Computed values

At the DFT-r2SCAN level, Ca13Ni6 (space group Im-3) shows a volume of 29.4 Å³/atom. According to DFT-r2SCAN, K₂CoO₃ (space group Cmcm, no. 63) has a volume of 19.9 Å³/atom. At the r²SCAN+U level, SrCoSi2O6 (space group C2/c) shows a volume of 11.7 Å³/atom. At the r²SCAN+rVV10 level, CoAuSe2Br4 (space group P21) shows a volume of 24.9 Å³/atom. According to DFT-r2SCAN, Pa₂InC (space group P6₃/mmc, no. 194) has a volume of 21.1 Å³/atom. According to r²SCAN+rVV10, K₂Ag₃I₅ (space group P3m1, no. 156) has a volume of 37.9 Å³/atom. According to r²SCAN+U, VBr₃ (space group P-1, no. 2) has a volume of 29.4 Å³/atom. At the DFT-r2SCAN level, CsLiGeF6 (space group Imma) shows a volume of 14.8 Å³/atom. At the DFT-r2SCAN level, Ca₄Pd₂Pt₃Au₃ (space group C2/m, no. 12) shows a volume of 19.5 Å³/atom. At the DFT-r2SCAN level, Hg3S2I2 (space group R-3m) shows a volume of 34.1 Å³/atom. At the DFT-r2SCAN level, CoOsBe₄ (space group Imm2, no. 44) shows a volume of 9.1 Å³/atom. According to DFT-r2SCAN, KVB₂O₆ (space group Cc, no. 9) has a volume of 12.5 Å³/atom. At the r²SCAN+U level, FeThI₅Br (space group P1, no. 1) shows a volume of 43.8 Å³/atom. According to HSEsol, CsK₂Zn₃As₃ (space group Cm, no. 8) has a volume of 27.4 Å³/atom. According to DFT-PBE, CsScF4 (space group P4/mmm) has a volume of 19.5 Å³/atom. According to LAK, MgP₄ (space group P2₁/c, no. 14) has a volume of 20.0 Å³/atom. In the lab, it shows a volume of 19.46 Å³/atom (diffraction). At the DFT-r2SCAN level, LiTmF4 (space group P21/m) shows a volume of 10.7 Å³/atom. According to DFT-PBE, MgCr2O7 (space group C2) has a volume of 33.2 Å³/atom. According to DFT-r2SCAN, Ba3Ca2Ti2O9 (space group R-3m) has a volume of 14.6 Å³/atom. At the DFT-r2SCAN level, AuBrF (space group C2/m) shows a volume of 22.5 Å³/atom. At the DFT-r2SCAN level, KNaCrO₄ (space group P3m1, no. 156) shows a volume of 15.1 Å³/atom. At the DFT-r2SCAN level, Sr4Mg2PdGe3 (space group Immm) shows a volume of 27.4 Å³/atom. At the DFT-r2SCAN level, K4CoH6 (space group Im-3m) shows a volume of 20.8 Å³/atom. At the DFT-HSE06 level, Ag2InGaS4 (space group I-4) shows a volume of 23.3 Å³/atom.